Calculated properties

Task: estimate the r²SCAN+rVV10 result for free-standing GeO2 in the rutile structure (P42/mnm, (100) slab, thickness = 4 cation layers) (unpassivated) (remark: the same calculation in HSE06 missed its lab check; the k-mesh can miss a band edge).
Answer: depth of the bulk valence band maximum below the average of the two surface vacuum levels 8.59 eV

Q: What does r²SCAN+rVV10 with HSE06 band edges give for substitutional carbon on the sulfur site (CS) in 1T-hafnium disulfide (remark: a further charge may be stable)?
A: The highest stable charge state is 2 e and the lowest stable net charge is -2 e.

Task: estimate the scalar-relativistic r²SCAN result for a pair of neutral P and Cl atoms in vacuum (lowest-energy electronic solution found, vs. two non-interacting atoms) (remark: not checked against measurements).
Answer: two-body interaction energy at 0.15 Å separation 9224.5 eV, two-body interaction energy at 0.2 Å separation 5321.8 eV, two-body interaction energy at 0.25 Å separation 3346.2 eV, two-body interaction energy at 0.3 Å separation 2272.1 eV, two-body interaction energy at 0.35 Å separation 1651.8 eV and two-body interaction energy at 0.4 Å separation 1202.1 eV

Q: What does HSE06 on r²SCAN geometries give for an O atom (bonded to 3 In and 1 Ga; to 4 In without the defect; 3.76 Å from the defect) at interstitial H (charge -1; as a hydroxyl; nearest metals In at 2.7 Å, In at 2.8 Å, In at 2.9 Å, In at 3.0 Å and Zn at 3.1 Å) in amorphous phase of In-Ga-Zn-O with 3:1:1 cation stoichiometry (remark: such values missed their lab check; a learned potential made the glass; metals trap two of the electrons, and in HSE06 such forms are almost never as stable as charge +1; includes a lasting rearrangement of the glass)?
A: The ¹⁷O QCC (C_Q) is 5.04 MHz.

Q: What does LAK give for BaPtCd2 in Cmcm (r2SCAN structure, axes a < c < b)?
A: The Sharvin conductance per unit area through the (111) plane is 0.426 ×10¹⁵ S/m².

Task: estimate the optB88-vdW//r²SCAN+rVV10 result for 1,2,4-triazole adsorbed on methyl-functionalized amorphous SiO2 (model of SiOCH) with 2.8 Si-CH3/nm² and 1.4 OH/nm² (supercell area of 1.45 nm²) (remark: not checked against measurements; one patch of a glass that a learned potential made; the slab may have a lower form).
Answer: molecular adsorption energy, E(surface + molecule) − E(surface) − E(molecule) -1.11 eV

Q: What does r²SCAN+rVV10 with HSE06 band edges give for substitutional copper on the germanium site (CuGe) in ordered GeSe0.75S0.25 in P-1 (ordered alloy, site 2i, nearest neighbors S ×1 and Se ×2, mean distance 2.53 Å, μ set to pure-element values) (remark: not checked against measurements)?
A: The midgap formation energy is 0.14 eV and the q minimizing the formation energy E_f(q) at EF = Eg/2 above the VBM is -1 e.

Q: What does CCSD(T)//PBE0-D3(BJ) give for the gas-phase reaction InMe2Cl → InMeCl + Me (remark: not checked against measurements)?
A: The bond-breaking enthalpy at 298 K is 260.7 kJ/mol.

Task: estimate the TASK on r²SCAN geometries result for β-Ga2O3 (C2/m) with 8.33% Hf occupancy of the Ga sublattice (N_Hf = 3.2×10²¹ cm⁻³) (neutral dopants periodically arranged on sites with 6-fold oxygen coordination, undoped lattice constants from r2SCAN, SOC omitted) (remark: the same calculation in HSE06 missed its lab check).
Answer: theoretical energy gap change due to doping, between the band edges of host character 0.164 eV

Task: estimate the scalar-relativistic PBE0 result for a pair of neutral Cd and Os atoms in vacuum (lowest-energy electronic solution found, vs. two non-interacting atoms) (remark: not checked against measurements; lacks spin-orbit coupling, which matters here).
Answer: two-body interaction energy at 1.1 Å separation 174.5 eV, two-body interaction energy at 1.2 Å separation 113.7 eV, two-body interaction energy at 1.3 Å separation 74.63 eV, two-body interaction energy at 1.4 Å separation 49.44 eV, two-body interaction energy at 1.5 Å separation 33.00 eV and two-body interaction energy at 1.6 Å separation 21.96 eV

Task: estimate the r²SCAN result for ZrPtSi in Pnma (cell setting with b < a < c).
Answer: length of lattice vector a 6.628 Å, cell length b 3.913 Å and cell length c 7.566 Å
Measurements on ZrPtSi (Pnma) find a = 6.597, b = 3.902, c = 7.539 Å (quoted from experiment, on the paper's own axes).

Task: estimate the RPBE result for the gallium–vacancy pair (GaIr–VIr) in fcc iridium in Fm-3m (lowest-energy structure on the migration pathway) (remark: the same calculation in PBEsol missed its lab check).
Answer: algebraically smallest eigenvalue of Pij, the elastic dipole tensor (positive if the crystal expands) -10.8 eV, intermediate eigenvalue of the elastic dipole tensor (positive for lattice expansion) -10.0 eV and P1 (elastic dipole principal values ordered P1 ≥ P2 ≥ P3, positive for dilatation of the crystal) -9.0 eV

Task: estimate the scalar-relativistic MP2 result for a pair of neutral N and Kr atoms in vacuum (classical trajectories on the repulsive branch of the lowest potential curve found, at the stated c.m. energy) (remark: not checked against measurements).
Answer: transport cross section at 100 eV 2.59 Å² and transport cross section at 300 eV 1.51 Å²

Task: estimate the r²SCAN result for the bound O–vacancy pair, with the vacancy on the W site, in tungsten carbide in P-6m2 (O environment: 5 W + 1 C, off-lattice host C).
Answer: ħω_min of the three O normal modes (frozen host) 55 meV, ħω_2 of O in the frozen host (ω1 ≤ ω2 ≤ ω3) 57 meV and vibrational quantum hν of O in a rigid host (stiffest of three modes) 60 meV

Q: What does transition-state theory on RPBE//r²SCAN+rVV10 give for the reaction GeH4(g) + H* → GeH3* + H2(g) (exchange with a surface group; the molecule's H atom bonds to the surface group's H atom, and the rest of the molecule stays on the surface) at a surface N adatom on 2×2-reconstructed GaN(0001) surface with N adatoms and H coverage (surface supercell of 1.05 nm²) (remark: not checked against measurements)?
A: The log10 of the reaction rate per free site in s⁻¹ from the gas at 1 Torr and 700 °C is -7.5, the log10 of the reaction rate per free site in s⁻¹ from the gas at 1 Torr and 900 °C is -5.7 and the log10 of the reaction rate per free site in s⁻¹ from the gas at 1 Torr and 1100 °C is -4.3.

Q: What does RPBE ΔSCF on r²SCAN+rVV10 geometries give for a Cl atom (bonded to 3 Co of the surface; one of 2 alike) of reacted Si(nPr)Cl3 (split into C3H7ClSi (on Co) and 2 × Cl (on Co)) on clean Co(0001) surface (1.19 nm⁻² coverage) (remark: not checked against measurements; other products may be lower)?
A: The core-level Cl 2p3/2 binding-energy shift (relative to Cl bonded to Si in gaseous Si(nPr)Cl3, after adding the adsorbate-free surface's work function) is -2.51 eV.

Q: What does B2GP-PLYP-D3(BJ)//ωB97X-D3(BJ) give for Cl⁻ formation from gaseous PClBr2 by electron-induced ion-pair dissociation, leaving PBr2⁺ (remark: not checked against measurements)?
A: The thermodynamic threshold energy at 0 K is 8.02 eV.

Task: estimate the HSE06 ΔSCF on r²SCAN geometries result for substitutional hafnium on the aluminum site (HfAl) in α-aluminum oxide in R-3c (charge +1, atom: O with 3 Al at 1.85 to 2.02 Å and 1 Hf at 1.97 Å, 2.0 Å from the defect) (remark: such values missed their lab check).
Answer: O 1s core-level binding energy shift from the defect-free crystal 0.70 eV

Task: estimate the ωB97M-V//ωB97X-D3(BJ) result for gaseous GaMeI (name: iodo(methyl)gallium).
Answer: E(cation, optimized) − E(cation, neutral geometry) -1.08 eV and energy of the optimised anion relative to the vertically formed anion -0.60 eV

Q: What does r²SCAN give for a freestanding 3.04 nm thick membrane with (110) surface orientation, made of nickel monoaluminide in Pm-3m (slab of 15 atomic layers, ordered N adlayer (8.6 atoms/nm²) on the top surface, 300 K, transport along [001], projected onto atomic spheres) (remark: the adsorbed layer is unstable against desorbing as molecules)?
A: The proportion of the total ballistic conductance G_bal in the nitrogen adlayer is 2.5 %, the proportion of the total ballistic conductance G_bal on the Al and Ni atoms of plane 1 from the top is 6.7 %, the proportion of the total ballistic conductance G_bal on the Al and Ni atoms of plane 2 from the top is 6.0 %, the proportion of the total ballistic conductance G_bal on the Al and Ni atoms of plane 3 from the top is 5.8 %, the proportion of the total ballistic conductance G_bal on the Al and Ni atoms of plane 4 from the top is 6.0 % and the proportion of the total ballistic conductance G_bal on the Al and Ni atoms of plane 5 from the top is 6.3 %.

Task: estimate the optB88-vdW//rev-vdW-DF2 result for the loss of one O atom from adsorbed CO2 to the Rh(111) surface, leaving CO* and O* (remark: not checked against measurements).
Answer: reaction energy at infinite separation of the adsorbed species -0.86 eV

Q: What does RPBE//r²SCAN+rVV10 give for the reaction PH3(g) → PH2* + H* (dissociative adsorption) at the two atoms of one dimer (bare Ge and bare Ge) on clean 2×1 Si(001) with all top-layer sites occupied by germanium (surface supercell of 2.36 nm²) (remark: r2SCAN+rVV10 missed its lab check on barriers)?
A: The ΔE‡ (from the adsorbed state) is 0.89 eV, the ETS relative to separated reactants is 0.45 eV and the ΔE‡_rev is 1.34 eV.

Task: estimate the ωB97M-V//r²SCAN+rVV10 result for Si(nPr)(OMe)3 adsorbed on hydroxylated monoclinic ZrO2(-111), with 4.5 bridging OH per nm² (molecular adsorption, coverage 0.75 nm⁻²) (remark: not checked against measurements; a bond of the surface opens).
Answer: adsorption energy (negative if bound) -2.47 eV

Task: estimate the PBEsol on r²SCAN geometries result for O substituting for As at the (110) antiphase boundary in indium arsenide in F-43m (after a lateral shift from the ideal structure, charge state +1) (remark: not checked against measurements; the reference site may not be converged; the charge may not stay on the guest; may be too low, as whole planes slid).
Answer: ΔE_seg (site adjacent to the fault plane, nearest position, negative = segregation favored) 0.156 eV and E_seg at the most stable site near the fault, negative for binding -0.243 eV